Simulation summary

Task: estimate the SevenNet-0 (machine-learned potential) result for hafnium tantalum niobium boride (Hf2TaNbB8) (space group No. 47).
Answer: bulk modulus 260 GPa

Q: What does r²SCAN give for V_{Mg}× in magnesium copper oxide (MgCuO3) (space group No. 148) (40-site supercell)?
A: The avg. 1NN radial relaxation around the defect (+ outward, − inward) is 0.050 Å and the largest host-atom relaxation distance is 0.189 Å.

Q: What does GGA-PBEsol give for In substituting for Al in ScAlO3 (space group R32) (1 in 8) (remark: doubtful)?
A: The substitution energy is 3.69 eV.

Task: estimate the GGA-PBE result for the (11-20) surface plane of PdCoO2 delafossite (t_film = 7.2 Å).
Answer: E_surf 1.41 J/m^2

Q: What does GGA-PBEsol give for V_{Zn}× (site 2 of 2) in ordered Mg0.25Zn0.75Te (space group No. 121) (supercell size: 32 atoms, reference: pure elements)?
A: The formation energy E_f is 2.43 eV.

Q: What does GGA-PBEsol give for the (100) surface of WMoSi4 (space group C2/m) (15.8 Å film)?
A: The WF is 4.50 eV.

Task: estimate the r²SCAN result for Mn_{Ru} (site 2 of 2) in osmium ruthenium boride (OsRu3B8) (space group No. 38) (on 1 of 9 sublattice sites).
Answer: density of electronic states g(E) within roughly 0.4 eV on either side of the Fermi level 0.202 states/eV per atom

Q: What does r²SCAN give for TaNbTe8 (space group P422)?
A: The volume is 30.3 Å3/atom.

Task: estimate the GGA-PBE result for In3Al2AsP4 (space group No. 8).
Answer: volume 24.6 Å3/atom

Q: What does r²SCAN give for Al_{Zn} (next to 4 S) in CdZnSSe (space group No. 160) (on 1 of 8 sublattice sites)?
A: The calculated widest DOS gap near the Fermi level EF is 0.921 eV and the calculated energy gap between occupied and unoccupied states is 0.000 eV.
Experimentally, Cd0.5Zn0.5S0.5Se0.5 (wurtzite, P63mc) has a band gap of 2.43 eV (film, 300 K, optical transmission).

Task: estimate the GGA-PBEsol result for the (100) surface plane of intermetallic PtBi2 (space group No. 139) (t_film = 10.2 Å).
Answer: avg. NN distance rNN 2.808 Å, height difference between the highest and lowest nuclei in the film 8.107 Å and shortest interatomic distance 2.691 Å

Q: What does GGA-PBE give for the (001) surface plane of orthorhombic CrB (t_film = 8.7 Å) (remark: doubtful)?
A: The avg. NN distance rNN is 1.942 Å, the height difference between the highest and lowest nuclei in the film is 7.284 Å and the shortest interatomic distance is 1.746 Å.

Q: What does GGA-PBEsol give for V_{O}× (next to 1 Ga and 2 Si) in Ga2Al2SiO8 (space group No. 12) (supercell size: 26 atoms, reference: pure elements)?
A: The formation energy E_f is 4.86 eV.

Task: estimate the GGA-PBE result for the (10-10) surface plane of Zr2CO (space group No. 166) (t_film = 3.8 Å).
Answer: WF 3.24 eV

Q: What does GGA-PBE give for the (11-20) surface plane of intermetallic CoCu (space group No. 187) (t_film = 3.7 Å) (remark: doubtful: it includes the strain energy of another functional's geometry)?
A: The E_surf is 2.54 J/m^2.

Task: estimate the GGA-PBEsol result for V_{Cl}× in a sheet of Cu2WP2Cl2 (28-site supercell).
Answer: total magnetic moment per cell 1 Bohr magnetons and maximum site-projected spin moment 0.261 Bohr magnetons